{"compound": "InGa2N2As", "space_group": "Imm2", "system": "+1.5% biaxial strain in the (001) plane", "method": "HSE06", "calculated band-gap energy [eV]": 0.00}
{"compound": "CdHgBeTe3", "space_group": "Imm2", "method": "LDA", "calculated band-gap energy [eV]": 0.48}
{"compound": "Ag4PtPd3", "space_group": "C222", "method": "HISS", "calculated band-gap energy [eV]": 0.00}
{"compound": "PdZnSc2", "space_group": "Fm-3m", "method": "SCAN", "calculated band-gap energy [eV]": 0.00}
{"compound": "Lu2AgSn", "space_group": "Fm-3m", "system": "on the lattice of Y2AgSn", "method": "HSEsol", "calculated band-gap energy [eV]": 0.00}
{"compound": "CaNi4O8", "space_group": "R-3m", "system": "+1% biaxial strain in the (0001) plane", "method": "r2SCAN", "calculated band-gap energy [eV]": 0.16}
{"compound": "GaIn3P3As", "space_group": "Pm", "system": "under an applied pressure of 4 GPa", "method": "HSE06", "calculated band-gap energy [eV]": 1.51}
{"compound": "Al4InAs4Sb", "space_group": "I-4m2", "method": "HISS", "calculated band-gap energy [eV]": 1.98}
{"compound": "Bi3Sc3Cd3SeS2", "space_group": "Cm", "method": "PBEsol", "calculated band-gap energy [eV]": 0.00}
{"compound": "Ta2BaO6", "space_group": "P-31m", "method": "HSE12s", "calculated band-gap energy [eV]": 6.29, "measured": "Ta2BaO6 (orthorhombic): band gap 4.1 eV"}
{"compound": "Pt2La4Si5Ge", "space_group": "Fmm2", "method": "r2SCAN", "calculated band-gap energy [eV]": 0.00}
{"compound": "YAuGe", "space_group": "P63mc", "method": "HSE06", "calculated band-gap energy [eV]": 0.00, "measured": "band gap 0 eV (a metal, no gap)"}